When Tl2S (R3) is measured, a = 12.12, c = 18.175 Å (X-ray diffraction).
Task: estimate the r²SCAN+D4 result for thallium(I) sulfide [R3, rhombohedral].
Answer: lattice constant a 12.263 Å and lattice constant c 18.413 Å